Computed values

- Ba2O6SeSr [Fm-3m, No. 225]: DFT-PBEsol (remark: without LO-TO splitting) highest optical phonon frequency at Γ 721 cm^-1
- O3RuSr [I4/mcm, No. 140], +2% strain along [001], no Poisson relaxation: DFT-PBEsol (remark: without LO-TO splitting) highest optical phonon frequency at Γ 649 cm^-1
- GaTi5 [Cmmm, No. 65]: DFT (r2SCAN) (remark: without LO-TO splitting) highest optical phonon frequency at Γ 264 cm^-1
- LiBa4CuC2O10 [I-42m]: hybrid DFT (HSE06) (remark: without LO-TO splitting) highest optical phonon frequency at Γ 1500 cm^-1
- Y4Se3SCl4 [Fmm2], +2.25% shear strain between [100] and [001]: r²SCAN+D3(BJ) (remark: without LO-TO splitting) highest optical phonon frequency at Γ 281 cm^-1
- FeTe [P63/mmc]: DFT (r2SCAN) (remark: without LO-TO splitting) highest optical phonon frequency at Γ 176 cm^-1
- CRuTa [P-62m, No. 189]: PET-OMAD-S (machine-learned potential) (remark: without LO-TO splitting) highest optical phonon frequency at Γ 513 cm^-1
- Cu4PdSb [F-43m, No. 216], [001], [110] shear strain component = +1.12%: PET-OMAD-S (machine-learned potential) (remark: without LO-TO splitting) highest optical phonon frequency at Γ 329 cm^-1
- Pb2PtRhTi2 [P-6m2, No. 187]: hybrid DFT (HSE06) (remark: without LO-TO splitting) highest optical phonon frequency at Γ 253 cm^-1
- Co2PtTi [P4/mmm, No. 123]: EAM (force field) (remark: doubtful: it relaxed to a cell whose proportions differ from the given one's by over 8%; without LO-TO splitting) highest optical phonon frequency at Γ 306 cm^-1
- Ga6AlAsSb6 [Imm2], +1% uniaxial strain along [100]: DFT (r2SCAN) (remark: without LO-TO splitting) highest optical phonon frequency at Γ 323 cm^-1
- Ca2O4Sn [P21/m, No. 11], at p = 4 GPa: DFT (r2SCAN) (remark: without LO-TO splitting) highest optical phonon frequency at Γ 777 cm^-1
- Ga3NPSb [P3m1, No. 156], at p = 8 GPa: DFT (r2SCAN) (remark: without LO-TO splitting) highest optical phonon frequency at Γ 612 cm^-1
- Br6CdGeLi2 [R3, No. 146]: DFT (r2SCAN) (remark: without LO-TO splitting) highest optical phonon frequency at Γ 240 cm^-1
- Cd2O4Si [I-42m, No. 121]: r²SCAN+D3(BJ)-ATM (remark: without LO-TO splitting) highest optical phonon frequency at Γ 911 cm^-1
- Ge7Si3Sn2 [P3m1, No. 156]: DFT (r2SCAN) (remark: without LO-TO splitting) highest optical phonon frequency at Γ 450 cm^-1
- AsCaCdH [P63mc, No. 186], +1.5% uniaxial strain parallel to [11-20]: DFT-PBEsol (remark: without LO-TO splitting) highest optical phonon frequency at Γ 1329 cm^-1
- AlNbTi [P63/mmc, No. 194]: DFT (r2SCAN) (remark: without LO-TO splitting) highest optical phonon frequency at Γ 364 cm^-1
- Al2CuIr [P4/mmm, No. 123]: GAM (remark: without LO-TO splitting) highest optical phonon frequency at Γ 389 cm^-1
- La2Fe2Al2C [C2/m]: SevenNet-l3i5 (machine-learned potential) (remark: without LO-TO splitting) highest optical phonon frequency at Γ 818 cm^-1
- Mg5OSe4 [Immm, No. 71]: DFT (r2SCAN) (remark: without LO-TO splitting) highest optical phonon frequency at Γ 385 cm^-1
- TiZnZr [I4mm, No. 107]: DFT-PBEsol (remark: without LO-TO splitting) highest optical phonon frequency at Γ 246 cm^-1
- BGa3N2P2 [P-4m2, No. 115]: BEEF-vdW (remark: without LO-TO splitting) highest optical phonon frequency at Γ 697 cm^-1
- Co3Ti4W [P4/mmm, No. 123]: DFT-PBEsol (remark: without LO-TO splitting) highest optical phonon frequency at Γ 336 cm^-1
- PtPd2Cu [P4/mmm]: hybrid DFT (HSE06) (remark: without LO-TO splitting) highest optical phonon frequency at Γ 226 cm^-1
- delta-NW, under biaxial strain of +2% in the (10-10) plane: DFT (r2SCAN) (remark: without LO-TO splitting) highest optical phonon frequency at Γ 448 cm^-1
- BeHg3S4 [I-42m, No. 121]: HISS (remark: without LO-TO splitting) highest optical phonon frequency at Γ 501 cm^-1
- Sr2ZrSnO6 [C2/m]: DFT (r2SCAN) (remark: without LO-TO splitting) highest optical phonon frequency at Γ 787 cm^-1
- PbCdSTe [R3m]: DFT (LDA) (remark: without LO-TO splitting) highest optical phonon frequency at Γ 233 cm^-1
- CoSi2Zr2 [C2/m, No. 12], -2% uniaxial strain parallel to [100]: DFT (r2SCAN) (remark: without LO-TO splitting) highest optical phonon frequency at Γ 424 cm^-1
- Ti6In2O [P-3m1]: MACE-MPA-0 (machine-learned potential) (remark: without LO-TO splitting) highest optical phonon frequency at Γ 442 cm^-1
- Mg2O4Ti [C2/m, No. 12], cell parameters taken from Mg2HfO4: r²SCAN+D3(BJ) (remark: without LO-TO splitting) highest optical phonon frequency at Γ 663 cm^-1; vs lab value: unstrained Mg2O4Ti (alloy, Fd-3m): highest zone-centre phonon = 728 cm⁻¹ (Raman spectroscopy)